- BeAl6O10 (space group P21/c): HSE06 formation enthalpy -3.12 eV/atom; vs experiment: BeAl6O10 (phase not stated): formation enthalpy -1344.9 kcal/mol, or -3.4306 eV/atom (298 K)
- manganese metasilicate clinopyroxene: MS2 atomic volume 11.6 Å³/atom; vs experiment: volume 11.39 Å³/atom (diffraction)
- 1T-titanium diselenide: SCAN unit cell dimension a 3.553 Å, c-axis lattice parameter 6.243 Å; vs experiment: a = 3.548, c = 5.988 Å (trigonal C6, 298 K)
- scheelite-type PbWO4 (space group I41/a): r2SCAN cohesive energy 5.75 eV/atom